Simulation summary

According to AM05, ClCs (Pm-3m) (under biaxial strain of -1.5% in the (110) plane) (remark: without LO-TO splitting) has a highest zone-center phonon frequency of 99 cm⁻¹. In the lab, ClCs (Pm-3m) shows a highest zone-centre phonon of 101 cm⁻¹ (film, far-infrared transmission).
According to MACE-MPA-0 (machine-learned potential), MgZnW2O8 (P2) (remark: without LO-TO splitting) has a highest zone-center phonon frequency of 849 cm⁻¹.
According to MACE-MPA-0 (machine-learned potential), CoCuAl (P3m1) (remark: without LO-TO splitting) has a highest zone-center phonon frequency of 283 cm⁻¹.
At the DFT (PBEsol) level, CdSTe₂Zn₂ (Cm) (remark: without LO-TO splitting) shows a highest zone-center phonon frequency of 295 cm⁻¹.